{"formula": "α-quartz SiO2", "sg": "P3221, No. 154", "xc": "DFT (PBE)", "calculated lowest direct band-gap energy E_dir [eV]": 6.037, "measured": "SiO2 (P42/mnm): optical gap 8.75 eV (single crystal, 290 K, optical absorption threshold)"}
{"formula": "AlSbO4", "sg": "P3121", "case": "+1.5% biaxial strain in the (0001) plane", "xc": "DFT (PBE)", "calculated lowest direct band-gap energy E_dir [eV]": 2.737}